{"compound": "BaPd5Bi2 intermetallic", "space_group": "#71", "method": "r2SCAN", "cell volume per atom [Å³ per atom]": 22.0}
{"compound": "SrPd2As2 (strontium palladium arsenide)", "space_group": "#123", "experiment": "SrPd2As2 (I4/mmm): band gap 0 eV (a metal, no gap)", "method": "HSE06", "calculated bandgap energy [eV]": 0.00}
{"compound": "HfZr2As2 (hafnium zirconium arsenide)", "space_group": "#127", "method": "r2SCAN", "ε″ (interband, 0.5 eV)": 51, "ε″ (interband, 0.75 eV)": 52, "ε″ (interband, 1 eV)": 42, "ε″ (interband, 1.25 eV)": 33, "ε″ (interband, 1.5 eV)": 25, "ε″ (interband, 2 eV)": 16}
{"compound": "ScCoNiSi2 (scandium cobalt nickel silicide)", "space_group": "#119", "method": "r2SCAN", "ħω_p [eV]": 4.98, "rms electron group velocity at EF [×10⁵ m/s]": 5.59, "interconnect figure of merit ρλ [×10⁻¹⁶ Ω m²]": 11.4, "minimum unscreened plasma frequency [eV]": 4.35, "largest principal plasma frequency [eV]": 6.03, "resistivity–mean free path product along the best axis [×10⁻¹⁶ Ω m²]": 7.98}
{"compound": "Ni2Ru2Ir intermetallic", "space_group": "#11", "method": "r2SCAN", "real part ε1 of the complex permittivity for 633 nm light": -14, "imaginary part of the relative permittivity at 633 nm": 44}
{"compound": "In2SbAs", "space_group": "#122", "system": "121Sb nuclear gamma resonance (NGR) spectrum", "method": "r²SCAN+rVV10", "isomer shift (IS) at the Sb site relative to InSb [mm/s]": 0.51, "signed quadrupole coupling constant (QCC) of Sb [mm/s]": 0.58, "electric field gradient Vzz at Sb [×10²¹ V/m²]": -1.33, "Sb quadrupolar asymmetry parameter ηQ": 0.00}
{"compound": "Sr6GeO8", "space_group": "#225", "method": "r2SCAN", "electric field gradient Vzz at Sr [×10²¹ V/m²]": 11.8, "Sr quadrupolar asymmetry parameter ηQ": 0.64, "unsigned quadrupole coupling constant (QCC) of Sr [MHz]": 86.7, "highest Sr NQR frequency [MHz]": 14.0, "electric field gradient Vzz at Ge [×10²¹ V/m²]": 0.00}
{"compound": "FeNiRh4 intermetallic", "space_group": "#47", "method": "r2SCAN", "electric field gradient Vzz at Fe [×10²¹ V/m²]": 1.31, "Fe quadrupolar asymmetry parameter ηQ": 0.85, "electric field gradient Vzz at Ni [×10²¹ V/m²]": -1.94, "Ni quadrupolar asymmetry parameter ηQ": 0.13, "unsigned quadrupole coupling constant (QCC) of Ni [MHz]": 7.61, "highest Ni NQR frequency [MHz]": 3.82}
{"compound": "TiPd2Pt9 intermetallic", "space_group": "#123", "method": "r2SCAN", "density of states at the Fermi energy including spin-orbit interaction [per eV per atom]": 1.10}
{"compound": "HfZn2", "space_group": "P63/mmc", "method": "r2SCAN", "(ρλ)_max (worst transport axis) [×10⁻¹⁶ Ω m²]": 53.9}
{"compound": "LiAg2AlF6 (lithium silver aluminum fluoride)", "space_group": "#225", "method": "r2SCAN", "Al–F nearest-neighbor distance [Å]": 1.81, "Li–F nearest-neighbor distance [Å]": 2.00, "Ag–F nearest-neighbor distance [Å]": 2.70}
{"compound": "LaAlGe (lanthanum aluminum germanide)", "space_group": "#187", "method": "r2SCAN", "ε″ (interband, 0.5 eV)": 49, "ε″ (interband, 0.75 eV)": 55, "ε″ (interband, 1 eV)": 38, "ε″ (interband, 1.25 eV)": 32, "ε″ (interband, 1.5 eV)": 37, "ε″ (interband, 2 eV)": 12}
{"compound": "CuInS2 (copper indium sulfide)", "space_group": "#33", "method": "r2SCAN", "elastic stiffness C44 [GPa]": 23.6, "elastic stiffness C55 [GPa]": 21.6, "elastic stiffness C66 [GPa]": 26.8}
{"compound": "HfZnGe", "space_group": "P4/nmm", "method": "r2SCAN", "ε″ (interband, 3 eV)": 19, "ε″ (interband, 5 eV)": 14}
{"compound": "HgBrCl", "space_group": "#11", "method": "r²SCAN+rVV10", "VB1–VB2 splitting [eV]": 0.23}
{"compound": "Ra2CrPaO6 (radium chromium protactinium oxide)", "space_group": "#225", "method": "r²SCAN+U", "O 2p electron count per atom (filled states)": 4.9, "occupied O 2p band center relative to the valence band maximum [eV]": -2.45}
{"compound": "TiCo6Si6 (titanium cobalt silicide)", "space_group": "#191", "method": "r2SCAN", "Co–Si nearest-neighbor distance [Å]": 2.31, "Si–Si nearest-neighbor distance [Å]": 2.38, "Ti–Si nearest-neighbor distance [Å]": 2.52}
{"compound": "Li4VBr6F", "space_group": "Cm", "method": "r²SCAN+U+rVV10", "average QTAIM atomic volume of Li [Å³]": 3.7, "average QTAIM atomic volume of V [Å³]": 10.2, "average QTAIM atomic volume of Br [Å³]": 37.9, "average QTAIM atomic volume of F [Å³]": 16.4}
{"compound": "Cs2NaRh3F12 (cesium sodium rhodium fluoride)", "space_group": "#166", "method": "r²SCAN shifted to the HSE06 gap", "direct absorption edge (α = 1 μm⁻¹) [eV]": 3.40, "calculated onset–gap separation (E_onset − E_gap) [eV]": 0.03, "direct absorption edge (α = 10 μm⁻¹) [eV]": 4.10, "589 nm absorption coefficient due to k-conserving transitions [per μm]": 0.00, "η_max of an ideal 0.5 μm thick solar cell (direct transitions only) [%]": 1.7}
{"compound": "MgMnO(AsO4)", "space_group": "#19", "method": "r²SCAN+U", "electron density-of-states effective mass [m₀]": 1.2, "Nc at room temperature [per cm³]": 3.2e+19, "energy separation to the next conduction band of the same spin [eV]": 0.00, "energy distance to the bottom of the conduction band of opposite spin [eV]": 1.55, "hole mass [m₀]": 1.7, "hole DOS effective mass [m₀]": 1.0}
{"compound": "Li3Ca2USe6 (lithium calcium uranium selenide)", "space_group": "#12", "method": "r²SCAN shifted to the HSE06 gap", "calculated onset–gap separation (E_onset − E_gap) [eV]": 0.27, "direct absorption edge (α = 10 μm⁻¹) [eV]": 2.77, "589 nm absorption coefficient due to k-conserving transitions [per μm]": 0.00, "η_max of an ideal 0.5 μm thick solar cell (direct transitions only) [%]": 10.4}
{"compound": "C2H5N4O3PZn", "space_group": "#15", "method": "r²SCAN+rVV10", "average QTAIM atomic volume of Zn [Å³]": 10.8, "average QTAIM atomic volume of C [Å³]": 5.5, "average QTAIM atomic volume of P [Å³]": 3.7, "average QTAIM atomic volume of O [Å³]": 16.8, "average QTAIM atomic volume of N [Å³]": 17.4, "average QTAIM atomic volume of H [Å³]": 4.5}
{"compound": "RbNiRuBr6", "space_group": "P312", "method": "r²SCAN+U+rVV10 shifted to the HSE06 gap", "refractive index in the long-wavelength limit": 1.98, "optical dielectric constant": 3.91, "refractive index at 589 nm": 2.13, "static electronic birefringence": 0.124, "Δn at 589 nm": 0.263, "direct absorption edge (α = 1 μm⁻¹) [eV]": 2.06}
{"compound": "CH3NH3SnI3", "space_group": "#6", "method": "HSE06", "calculated min. direct gap [eV]": 0.79, "calculated E_gap with SO coupling [eV]": 0.44, "calculated direct band gap with SOC [eV]": 0.44}